1. CdSnSiO5 (C2/c), -0.8% uniaxial strain along [001]: PBEsol volume 12.2 Å³ per atom
2. TaNb2Bi3 (I41md): r2SCAN volume 22.9 Å³ per atom
3. AlIn2P2Sb (#164): PET-MAD-S 1.6 (machine-learned potential) volume 21.4 Å³ per atom
4. BaBi2CaZn (#36): MACE-MPA-0+D3(BJ) (machine-learned potential) volume 32.0 Å³ per atom
5. CrMnNb2 (#225), ε_[001] = +1%, uniaxial: LDA volume 13.8 Å³ per atom
6. ordered Cs0.5Rb0.5NaCdO2 (#8): MACE-MPA-0 (machine-learned potential) volume 20.2 Å³ per atom
7. K5PS (P4/mmm): SevenNet-l3i5 (machine-learned potential) volume 32.8 Å³ per atom
8. AgAuBaGeSn (#5): optB86b-vdW volume 24.7 Å³ per atom
9. Cl6LiRb2Y (#225): HSE06 volume 28.1 Å³ per atom
10. Ag3AsO4 (#218), +3% biaxial strain parallel to (001): PBEsol volume 14.4 Å³ per atom; vs experimental value: unstrained Ag3AsO4 (P-43n): volume = 14.31 Å³/atom (diffraction)
11. CuNPdSr2 (#123): HSE12 volume 21.0 Å³ per atom
12. AlHfIrRu (#216): PBEsol volume 15.0 Å³ per atom
13. Cr3Hf2Mn (#166), ε_[11-20] = +2.4%, uniaxial: r2SCAN+rVV10 volume 14.4 Å³ per atom
14. CuIrMoV (#47): r2SCAN volume 13.5 Å³ per atom
15. AsInO4 (#63): PBEsol volume 13.1 Å³ per atom
16. NbS2 (R-3m): BEEF-vdW volume 21.3 Å³ per atom
17. ordered Mg0.5Hg0.5S (#166): N12 volume 23.6 Å³ per atom
18. Cl4Cs2I2Te (#139), at 1.5 gigapascals: PET-OMat-S (machine-learned potential) volume 35.5 Å³ per atom
19. ordered In0.25Al0.75Sb (#156): SevenNet-l3i5 (machine-learned potential) volume 31.7 Å³ per atom
20. O2SrZn (#166): PBEsol+D3(BJ) volume 18.1 Å³ per atom; vs experimental value: O2SrZn (Pnma): volume = 13.90 Å³/atom (diffraction)
21. RbCsSc2Se4 (P-6m2): LDA volume 26.5 Å³ per atom
22. CoAlSi (P21/m): MACE-MPA-0 (machine-learned potential) volume 13.7 Å³ per atom
23. ScInAlN3 (P3m1), +2% biaxial strain in the (0001) plane: r2SCAN volume 11.1 Å³ per atom
24. ordered Ga0.2Al0.8Sb0.2As0.8 (#44), at 6 gigapascals: PBEsol volume 22.2 Å³ per atom